According to r2SCAN meta-GGA, a S atom occupying a Sb lattice site in Al3As2Sb [I-4m2] (on 1 of 5 sublattice sites) (remark: doubtful: it includes the strain energy of another functional's geometry) has an energy of substitution of -0.48 eV.
According to MACE-MPA-0 (machine-learned potential), the (100) facet of NiZnAl2 [P2_1/m] (18.6 Å slab) has a specific surface energy of 1.12 J/m2.
According to MS2, the (001) facet of cubic SiP2 (5.7 Å slab) (remark: doubtful: the gap is so narrow that the bands may be crossed or inverted) has a calculated E_g (direct) of 1.267 eV. Experiment gives bulk SiP2 (orthorhombic layered, Pnma) a smallest direct gap of 2.26 eV (polarisation-resolved reflectance contrast).
At the SevenNet-0 (machine-learned potential) level, a sheet of NbW3Te6S2 shows a ΔH_f of -0.43 eV atom⁻¹.